rhombohedral GeSbTe₃ (space group No. 148); vdW-DF-cx; enthalpy of formation: -0.07 eV/atom
triclinic Ca₂Cu(PO₄)₂ (space group No. 2); r2SCAN+U; bulk modulus B: 75 GPa
monoclinic Ba₂Sn₃O₈ (space group No. 12); r2SCAN0; static dielectric constant ε0: 9.3
spinel CoGa₂O₄; r2SCAN+U; enthalpy of formation: -1.96 eV/atom
tetragonal CaWO₄ (space group No. 88), temperature: 300; HSE; lattice thermal conductivity along the most conductive direction at 300 K from the Boltzmann transport equation with HSE06: 2.41 W/(m·K); orientation-averaged phonon thermal conductivity at 300 K excluding phonon-isotope scattering (BTE with the HSE06 hybrid functional): 2.38 W/(m·K); HSE06-BTE ratio of four-phonon to total scattering for heat-conducting modes at T = 300 K: 5.9 %; Λ at κ_cum/κL = 0.5 (HSE06 phonon BTE, 300 K): 7.6 nm; HSE06 lattice thermal conductivity in the a direction at 300 K from the phonon BTE: 2.41 W/(m·K); HSE06-BTE κl ∥ b at 300 K: 2.41 W/(m·K); vs experimental value: thermal conductivity 4.6 W/(m K) (single crystal)
orthorhombic ScRhSi₂(010) surface (space group No. 62); r²SCAN; electron work function: 4.30 eV
hexagonal Li₂O₂ (space group No. 194); r²SCAN; lattice thermal conductivity along the most conductive direction at 300 K (BTE, r2SCAN): 7.28 W/(m·K)
B2 ScZn; r²SCAN; bulk modulus B: 83 GPa
Rb2Ge2S5 (space group C2/c); r2SCANh; static dielectric constant ε0: 7.1
monoclinic Mg₃Nb₂O₈ (space group No. 12); HSE; computed smallest direct band-gap energy Eg,dir: 6.07 eV
tetragonal CuInGeS₄ (space group No. 82); r2SCAN, of the electrons alone, at long wavelengths; birefringence magnitude: 0.022; refractive index: 2.594
orthorhombic Sm₂Pd₄Ga₃ (space group No. 64); phonons alone in r2SCAN, at 300 K; electron mean free path λ (300 K): 2.46 nm
orthorhombic Cs₂HfS₃ (space group No. 63); r2SCAN+rVV10; net magnetic moment μ: 0.00 μB/atom
monoclinic SrLaMnNbO₆ (space group No. 7); Boltzmann equation in r2SCAN+U (remark: without scattering by spins); ratio of maximum to minimum directional lattice thermal conductivity at 300 K from the Boltzmann transport equation with r2SCAN+U: 1.30; lattice thermal conductivity along the least conductive direction at 300 K (BTE, r2SCAN+U): 2.33 W/(m·K); average lattice thermal conductivity at 300 K (r2SCAN+U): 2.72 W/(m·K)
orthorhombic Y₂AgTe (space group No. 63); HSE; computed energy gap: 0.00 eV
monoclinic BaSiP₂ (space group No. 15); derived from AMSET without the carriers' screening of phonons (r2SCAN's bands fitted to HSE06's, with spin-orbit coupling), and from the phonons' Boltzmann equation (r2SCAN+rVV10); p-type zT_max at 600 K with κ_lat extrapolated from 300 K: 0.389
chalcopyrite Ga₂SbAs; HSEsol; computed smallest direct band-gap energy Eg,dir: 1.08 eV; computed E_gap with SO coupling: 0.91 eV; density: 5.58 g/cc; energy above the lowest-energy combination of other phases: 17 meV per atom; vs experimental value: GaAs0.5Sb0.5 (alloy, F-43m): band gap 0.81 eV
α-quartz-type BeF₂; r²SCAN; density: 2.40 g/cc; energy above the lowest-energy combination of other phases: -1910 meV per atom; cohesive energy (E_coh): 5.33 eV/atom; vs experimental value: BeF2 (amorphous): density 1.986 g/cm³ (298 K); BeF2 (phase not stated): cohesive energy 359.4 kcal/mol
rhombohedral Ta₂Al₄C₅ (space group No. 166); r²SCAN; charge-current spin polarization Pj (majority spin positive): 0.00 %; lowest plasma frequency ωp along any direction: 0.99 eV; maximum plasma frequency over all directions: 3.52 eV; bulk resistivity times mean free path, ρ0λ: 33.0 10⁻¹⁶ Ω m²; best-axis resistivity scaling figure of merit ρ0 × λ: 23.3 10⁻¹⁶ Ω m²; product of bulk resistivity and mean free path along the least favourable axis: 197.1 10⁻¹⁶ Ω m²
tetragonal Ag₂AlBSe₄ (space group No. 82); phonons at Γ and the response to a field (r2SCAN); relative permittivity εr (static, AMSET input): 9.4; ħω_po: 24 meV
Hf3SnO8 (space group P1); the Bethe-Salpeter equation for an X-ray absorption spectrum (on r2SCAN's bands) (remark: at one of O's 8 sites); σ_abs at the first O K-edge XAS peak (BSE): 1.39 Mb
orthorhombic Th₄BS₃ (space group No. 65); r²SCAN; elastic shear modulus: 55 GPa; Young's modulus: 141 GPa
YIr3P (space group I4mm); Ziman's formula (on r2SCAN's electron-phonon coupling, with PBEsol's spin-orbit correction); relative increase in electron-phonon resistivity with temperature at 300 K in r²SCAN (spin-orbit correction included, if any): 0.360 % per K
CaRuO3 (space group Pnma); r2SCAN, with independent particles; film extinction coefficient at 365 nm: 1.55; optical constant n of the film at a wavelength of 365 nm: 2.35
BaIn2Ge2 (space group P-3m1); r2SCAN with the coupling to phonons; γ (r2SCAN, with SOC correction if any): 1.09 mJ/(mol K²)
tetragonal AlGe₂As (space group No. 122); r2SCAN+rVV10; enthalpy of formation: -0.01 eV/atom
orthorhombic ZrSnSe₄ (space group No. 44); optB86b-vdW; enthalpy of formation: -0.85 eV/atom
L21 Co₂TiSn; r²SCAN; maximum magnetic moment on an individual atom: 1.25 μ_B; saturation magnetic polarisation Js: 0.42 T; Fermi-level spin polarization magnitude: 100 %; energy of the lowest non-ferromagnetic order relative to the ferromagnetic state: 122 meV per magnetic atom; vs experimental value: ordered moment 1.03 μB (for Co, Moment per Co), saturation moment per atom 0.48 μB
orthorhombic InAlN₂ (space group No. 33), start: r²SCAN; GW (G0W0 from r2SCAN); computed energy gap: 3.11 eV; vs experimental value: Al0.5In0.5N (alloy, wurtzite, P63mc): optical gap 2.56 eV (film, sputtered on sapphire, degenerate n-type 10^20-10^21 cm-3, Burstein-Moss shifted)
monoclinic ScB₃O₆ (space group No. 5); DD-r2SCANH; computed energy gap: 8.58 eV
triclinic Cu₃MgV₄O₁₄ (space group No. 1); r2SCAN+U+rVV10, at 300 K with vibrations; atomic volume at 300 K with phonon contributions (r2SCAN+U): 13.13 Å3/atom
orthorhombic LuPtSi (space group No. 62); r²SCAN; V/N: 17.7 Å3/atom